LuMn₆FeO₁₂ (C2/m) by PBE+U => calculated Eg sampled on the k-grid (possibly larger than the full-zone gap, set to 0 when less than 0.1 eV) 0.00 eV
KHBr₂ (I4/mcm) by rSCAN => hole effective mass (harmonic mean over directions) 1.050 m₀
epsilon carbide (Fe₃C), -0.75% equibiaxial strain in (0001) by PBEsol => cell volume per atom 9.6 Å^3/atom; vs experiment: unstrained Fe3C (Pnma): volume 9.67 Å³/atom (80 K, diffraction)
Y₂Pt₂Ga₃ (C2/m) by GAM => electronic density of states near the Fermi level (within about 0.2 eV) 0.497 states/eV per atom
Au3Ni4Si (P4/mmm), at 9 GPa by PBEsol+DMFT => long-time d-shell moment in the paramagnet (maximum over sites) 0.334 Bohr magnetons, maximum short-time (τ = 0) d-shell moment 1.004 Bohr magnetons, quasiparticle mass renormalisation 1.922
InGa₃AsBi₃ (Amm2) by AM05 => calculated bandgap energy 0.00 eV
Nb₁₁Ru (Immm), uniaxial strain ∥ [010]: -1.5% by PBEsol => cell volume per atom 16.9 Å^3/atom
Rh₂NiAl₄ (R3̄m), -1.5% equibiaxial strain in (0001) by PBEsol => electronic density of states near the Fermi level (within about 0.2 eV) 0.271 states/eV per atom, E_strain 6.098 meV atom⁻¹, mean in-plane stress σ∥ (positive = tensile) -4.710 GPa
NaCP (Cm), pressurized to 0.5 GPa by HISS (remark: doubtful) => hole effective mass (harmonic mean over directions) 1.553 m₀
Ir₂Ni (P3̄m1), +0.75% equibiaxial strain in (112̄0) by r2SCAN+rVV10 => cell volume per atom 13.2 Å^3/atom
VCo₂Ga (Fm3̄m) by BEEF-vdW => electronic density of states near the Fermi level (within about 0.4 eV) 0.618 states/eV per atom, spin polarization near the Fermi level 57.26 %, maximum local spin moment 0.919 Bohr magnetons
Fe₄CoPt₃ (P4/mmm) by PBEsol => net spin moment 1.75 μ_B/atom